Crystal; Symmetry; System; Theory; Remark; Highest optical phonon frequency at Γ [1/cm]; experimental value
LaIBr₂; Cmc2₁; uniaxial strain ∥ [100]: +2%; r2SCAN+D3(BJ); without LO-TO splitting; 161; -
LuPO₄ (lutetium orthophosphate); P4/nbm; -; MACE-MPA-0 (machine-learned potential); without LO-TO splitting; 958; LuPO4 (I41/amd): highest zone-centre phonon 1067 cm⁻¹ (295 K, micro-Raman)
In₂SnS; I4̄2d; uniaxial strain ∥ [110]: +0.75%; DFT-PBEsol; without LO-TO splitting; 227; -
CaSO₄ (calcium sulphate); I4₁/amd; -; DFT-r2SCAN; without LO-TO splitting; 1119; CaSO4 (Cmcm): highest zone-centre phonon 1160 cm⁻¹ (Raman)